Simulation summary

PET-OMat-S (machine-learned potential) gives Tl3AsS3 (space group R3m) a volume of 29.2 Å³/atom. Experimentally, Tl3AsS3 (R3m) has a volume of 26.41 Å³/atom (diffraction). GGA-PBEsol gives Ga4TeSeS2 (space group Pm) a volume of 25.8 Å³/atom. r²SCAN predicts that rock-salt ZnTe (space group Fm-3m) has a volume of 23.5 Å³/atom. Measurements on ZnTe (F-43m) find a volume of 28.08 Å³/atom (diffraction). PET-OMat-S (machine-learned potential) gives Cu$_3$TaSe$_2$S$_2$ (space group No. 35) a volume of 22.2 Å³/atom. SevenNet-0 (machine-learned potential) predicts that BiTaTe$_4$ (space group No. 31) (remark: doubtful: it relaxed to a cell whose proportions differ from the given one's by over 8%) has a volume of 36.3 Å³/atom. r²SCAN predicts that ordered Cs$_{0.5}$K$_{0.5}$Cl$_{0.5}$I$_{0.5}$ (space group No. 123) has a volume of 47.3 Å³/atom. PBE+D3(BJ) predicts that SnSSe (space group No. 164) has a volume of 24.0 Å³/atom. PET-OMAD-S (machine-learned potential) gives ordered AlP$_{0.4}$As$_{0.6}$ (space group No. 8) a volume of 21.9 Å³/atom. PET-MAD-S 1.6 (machine-learned potential) gives SnPbSi$_4$C$_5$Ge (space group No. 6) a volume of 14.0 Å³/atom. SevenNet-0 (machine-learned potential) gives ZrSiO4 (space group I41/amd) a volume of 11.3 Å³/atom. Measurements on it find a volume of 10.86 Å³/atom (diffraction). LDA predicts that Li$_6$VBr$_7$Cl (space group No. 107) has a volume of 19.4 Å³/atom. rev-vdW-DF2 gives B1 PbS a volume of 27.7 Å³/atom. Measurements on it find a volume of 26.06 Å³/atom (250 K, diffraction). GGA-PBEsol predicts that ordered InGaSb$_{0.75}$As$_{0.25}$Bi (space group No. 160) has a volume of 32.6 Å³/atom. GGA-PBE predicts that MgMn$_6$Al$_3$As$_3$ (space group No. 187) has a volume of 14.4 Å³/atom. GGA-PBE gives SiO$_2$ (space group No. 33) a volume of 15.6 Å³/atom. As measured, SiO2 (P3221) has a volume of 12.56 Å³/atom (298 K, diffraction). MACE-MPA-0 (machine-learned potential) predicts that GeBi2S2Te2 (space group R-3m) has a volume of 28.0 Å³/atom. PET-MAD-S 1.6 (machine-learned potential) predicts that Ta$_3$CN$_2$ (space group No. 38) has a volume of 11.7 Å³/atom. GFN1-xTB (tight binding) gives B$_2$PN (space group No. 8) a volume of 8.9 Å³/atom. GGA-PBEsol predicts that SrCaTiSnO$_6$ (space group No. 82) has a volume of 12.2 Å³/atom. revPBE gives MgNiH$_3$ (space group No. 221) a volume of 7.6 Å³/atom. MACE-MPA-0 (machine-learned potential) predicts that Ba2PCl (space group R-3m) has a volume of 35.8 Å³/atom. Experiment gives Ba2PCl (R-3m) a volume of 35.15 Å³/atom (diffraction). MS2 gives ordered Cs$_{0.5}$Rb$_{0.5}$NaBeF$_4$ (space group No. 143) a volume of 17.1 Å³/atom. PET-MAD-S 1.6 (machine-learned potential) gives Tl$_3$NS$_3$ (space group No. 160) a volume of 24.5 Å³/atom. MACE-MPA-0+D3(BJ) (machine-learned potential) gives 2H-CuInO$_2$ (space group No. 194) a volume of 14.0 Å³/atom. Experimentally, CuInO2 (R-3m) has a volume of 13.60 Å³/atom (diffraction). PET-OMat-S (machine-learned potential) predicts that TiMoW2Fe8 (space group P3m1, #156) has a volume of 12.2 Å³/atom. MACE-MPA-0+D3(BJ) (machine-learned potential) gives Pb$_3$Zr$_2$TiO$_9$ (space group No. 156) a volume of 14.2 Å³/atom. GGA-PBEsol predicts that Al$_6$As$_4$SbP (space group No. 21) has a volume of 23.4 Å³/atom. MACE-MPA-0 (machine-learned potential) predicts that GaInO$_3$ (space group No. 148) has a volume of 11.5 Å³/atom. Measurements on GaInO3 (P63/mmc) find a volume of 11.42 Å³/atom (diffraction). GGA-PBE gives ordered MgSn$_{0.5}$Si$_{0.5}$N$_2$ (space group No. 82) a volume of 12.5 Å³/atom. GGA-PBEsol gives ordered GaSb$_{0.5}$P$_{0.5}$ (space group No. 115) a volume of 24.1 Å³/atom. SevenNet-l3i5+D3(BJ) (machine-learned potential) predicts that 1T-HfSe2 (space group P-3m1) has a volume of 24.5 Å³/atom. PW91 gives ZnCdTe2 (space group P-4m2) a volume of 32.8 Å³/atom.